Ti2TaOs (P4/mmm) / HSE06 hybrid DFT / calculated bandgap energy: 0.0 eV
Fe3CoPtNi (P4mm) / PET-OMat-S (machine-learned potential) / minimum optical phonon frequency ω_min at the Γ point (imaginary modes negative): 100.5 1/cm
NiAs-type SnAu / PET-OMat-S (machine-learned potential) / V/N: 24 Å3/atom; vs experiment: volume 22.35 Å³/atom (diffraction)
V4Pd5Pt3 (C2), +3% biaxial strain in the (001) plane / PET-OMat-S (machine-learned potential) / V/N: 15 Å3/atom